| compound | space group | system | theory | remark | result | measured |
|---|---|---|---|---|---|---|
| Cu2HgSnS4 | I-42m | Pb substituting for Cu, 1 in 8 | HSE06 hybrid DFT | - | theoretical largest spacing between adjacent energy levels near the Fermi level 0.616 eV; theoretical HOMO-LUMO energy gap ΔEHL 0.000 eV | undoped Cu2HgSnS4 (I-42m): band gap = 0.83 eV (powder, UV/Vis/NIR diffuse reflectance) |
| PtTl2Cl5Br | I4mm, tetragonal | neutral vacancy on the Br sublattice (VBr), 36-atom supercell | HSE06 hybrid DFT | - | theoretical largest spacing between adjacent energy levels near the Fermi level 2.179 eV; theoretical HOMO-LUMO energy gap ΔEHL 2.179 eV; cell spin magnetic moment 1 Bohr magnetons; highest spin moment of any atom 0.496 Bohr magnetons | - |
| Mg3Cd4S6Se | Cm | As substituting for S (site 2 of 6), 1 in 12 | HSE06 hybrid DFT | doubtful | theoretical largest spacing between adjacent energy levels near the Fermi level 1.307 eV | - |
| cinnabar CdTe | P3121, trigonal | Nb replacing Cd (NbCd), 1-in-12 replacement | HSE06 hybrid DFT | doubtful: the moment doesn't fit the electron count, so bands are partly filled on this k-mesh | theoretical largest spacing between adjacent energy levels near the Fermi level 0.594 eV; theoretical HOMO-LUMO energy gap ΔEHL 0.000 eV; cell spin magnetic moment 1.75 Bohr magnetons; highest spin moment of any atom 1.317 Bohr magnetons | undoped CdTe (zincblende, F-43m): band gap = 1.4 eV |
| SnSb2Te4 | R-3m | Ag substituting for Sn, 1 in 4 | r2SCAN+rVV10 | - | theoretical largest spacing between adjacent energy levels near the Fermi level 0.530 eV; theoretical HOMO-LUMO energy gap ΔEHL 0.000 eV | - |
| SnGe5Si2 | I-4, tetragonal | In replacing Sn (InSn), 20% In doping | HSE06 hybrid DFT | doubtful: differences from other cells or methods may come from unequal k-meshes, smearings or other settings | theoretical largest spacing between adjacent energy levels near the Fermi level 0.654 eV | - |
| pyrite-type GeN2 | Pa-3, cubic | As replacing N (AsN), 6.25% As doping | SCAN0 | - | theoretical largest spacing between adjacent energy levels near the Fermi level 3.493 eV; theoretical HOMO-LUMO energy gap ΔEHL 3.493 eV | - |
| LaSr2NaS4 | P2/m, monoclinic | neutral vacancy on the S sublattice (VS) (next to 1 La, 2 Na and 3 Sr), 32-atom supercell | HSE06 hybrid DFT | doubtful: the moment doesn't fit the electron count, so bands are partly filled on this k-mesh | theoretical largest spacing between adjacent energy levels near the Fermi level 1.911 eV; theoretical HOMO-LUMO energy gap ΔEHL 0.000 eV; cell spin magnetic moment 1 Bohr magnetons; highest spin moment of any atom 0.043 Bohr magnetons | - |
| UOF4 | R3m | - | DD-r2SCANH | - | theoretical largest spacing between adjacent energy levels near the Fermi level 7.509 eV; theoretical HOMO-LUMO energy gap ΔEHL 7.509 eV | - |
| Al2Ga3Sc3N8 | Cmm2, orthorhombic | - | HSE06 hybrid DFT | - | theoretical largest spacing between adjacent energy levels near the Fermi level 3.692 eV; theoretical HOMO-LUMO energy gap ΔEHL 3.692 eV | - |
| orthorhombic CuGeO3 | - | Li replacing Ge (LiGe), 1-in-6 replacement | HISS | not the ground state | theoretical largest spacing between adjacent energy levels near the Fermi level 2.327 eV; theoretical HOMO-LUMO energy gap ΔEHL 1.228 eV; cell spin magnetic moment 5 Bohr magnetons; highest spin moment of any atom 0.838 Bohr magnetons | undoped CuGeO3 (Pmma): optical gap = 3.5 eV (roughly, at an unstated temperature, from the absorption edge) |
| BeV2O6 | C2 | - | PBE0 | - | theoretical largest spacing between adjacent energy levels near the Fermi level 4.807 eV; theoretical HOMO-LUMO energy gap ΔEHL 4.807 eV | - |
| Ca3SiO5 | P63mc, hexagonal | neutral vacancy on the Si sublattice (VSi), 36-atom supercell | HSE06 hybrid DFT | - | theoretical largest spacing between adjacent energy levels near the Fermi level 1.888 eV; theoretical HOMO-LUMO energy gap ΔEHL 1.561 eV; highest spin moment of any atom 0.790 Bohr magnetons | - |
| SrGeP2O8 | C2/c | neutral P interstitial, 48-atom cell | DD-PBE0 | - | theoretical largest spacing between adjacent energy levels near the Fermi level 4.111 eV; theoretical HOMO-LUMO energy gap ΔEHL 4.111 eV; cell spin magnetic moment 1 Bohr magnetons; highest spin moment of any atom 0.169 Bohr magnetons | - |
| LiHAlPO5 | P-1 | Sn substituting for P, 1 in 4 | DD-RSH-CAM | doubtful | theoretical largest spacing between adjacent energy levels near the Fermi level 6.564 eV | - |
| MnPdO4 | C2/m | - | RS-DDH | not the ground state | theoretical largest spacing between adjacent energy levels near the Fermi level 2.238 eV; theoretical HOMO-LUMO energy gap ΔEHL 2.238 eV; highest spin moment of any atom 2.778 Bohr magnetons | - |
| HPb2PF10 | P-1, triclinic | - | DD-RSH-CAM | - | theoretical largest spacing between adjacent energy levels near the Fermi level 9.266 eV; theoretical HOMO-LUMO energy gap ΔEHL 9.266 eV | - |
| Ag2S3 | Fdd2, orthorhombic | Cu replacing Ag (CuAg), 1-in-12 replacement | B1WC | - | theoretical largest spacing between adjacent energy levels near the Fermi level 2.092 eV; theoretical HOMO-LUMO energy gap ΔEHL 2.092 eV | - |
| CaTi2O4-type Al2MgO4 | - | S replacing O (SO) (next to 4 Al), 2.5% S doping | r2SCAN+rVV10 | - | theoretical largest spacing between adjacent energy levels near the Fermi level 5.472 eV; theoretical HOMO-LUMO energy gap ΔEHL 5.472 eV | - |
| post-perovskite MgSiO3 | - | - | r2SCAN meta-GGA | - | theoretical largest spacing between adjacent energy levels near the Fermi level 6.023 eV; theoretical HOMO-LUMO energy gap ΔEHL 6.023 eV | MgSiO3 (enstatite, Pbca): band gap = 8.8 eV (300 K, normal-incidence specular reflectance) |
| Tl2MnGeCl6 | R-3 | neutral Cl interstitial, 30-atom cell | DFT-LDA | not the ground state | theoretical largest spacing between adjacent energy levels near the Fermi level 1.035 eV; theoretical HOMO-LUMO energy gap ΔEHL 0.000 eV | - |
| MgH4O2At2 | C2/m, monoclinic | neutral vacancy on the At sublattice (VAt), 36-atom supercell | HSE06 hybrid DFT | - | theoretical largest spacing between adjacent energy levels near the Fermi level 2.236 eV; theoretical HOMO-LUMO energy gap ΔEHL 0.480 eV; cell spin magnetic moment 1 Bohr magnetons; highest spin moment of any atom 0.097 Bohr magnetons | - |
| Ga2MgGeN4 | I-42m, tetragonal | P replacing N (PN), 1-in-20 replacement | DD-RSH-CAM | - | theoretical largest spacing between adjacent energy levels near the Fermi level 3.329 eV; theoretical HOMO-LUMO energy gap ΔEHL 3.329 eV | - |
| GaIn7P7Sb | Cm, monoclinic | - | PBE0-1/3 | - | theoretical largest spacing between adjacent energy levels near the Fermi level 1.661 eV; theoretical HOMO-LUMO energy gap ΔEHL 1.661 eV | - |